Ni9Cu3O (space group P-31m, #162)
functional: r2SCAN
volume: 10.6 Å³ per atom

Mg4CdTeSe4 (space group Imm2, #44)
functional: r²SCAN+rVV10
volume: 27.7 Å³ per atom

Ta16W16O87Te (space group R3m, #160)
functional: r2SCAN
volume: 16.1 Å³ per atom

LiHgGaF6 (space group P-31c)
functional: r²SCAN+rVV10
volume: 12.1 Å³ per atom

Sr2HfZrO6 (space group R-3, #148)
functional: PBE0
volume: 13.8 Å³ per atom

ZnIn5Al3SnN10 (space group P1, #1)
functional: r2SCAN
volume: 13.4 Å³ per atom

LuYMg2O4F2 (space group R3m, #160)
functional: HSE06+D3
volume: 12.4 Å³ per atom

AcNi2As2 (space group Pnma)
functional: PBEsol
volume: 18.2 Å³ per atom

AgIrO2 (space group R-3m, #166)
functional: r2SCAN
volume: 13.3 Å³ per atom

Mn2CoGa (space group Imm2, #44)
functional: r2SCAN
volume: 13.1 Å³ per atom

GdBi18Sb5Se36 (space group Pm, #6)
functional: r²SCAN+rVV10
volume: 29.2 Å³ per atom

hexagonal chromium disilicide
functional: r2SCAN
volume: 11.6 Å³ per atom
experimental value: volume = 12.02 Å³/atom (diffraction)

bismuth titanate (space group P-1, #2)
functional: PBEsol
volume: 12.8 Å³ per atom
experimental value: Bi4Ti3O12 (Fmmm): volume = 12.97 Å³/atom (diffraction)

Ag2HgSnSeS3 (space group Cm, #8)
functional: r²SCAN+rVV10
volume: 25.0 Å³ per atom

NaGaSi2N4 (space group I-4, #82)
functional: HSE06
volume: 10.6 Å³ per atom

Tl4TiO4 (space group I-4, #82)
functional: r²SCAN+rVV10
volume: 20.6 Å³ per atom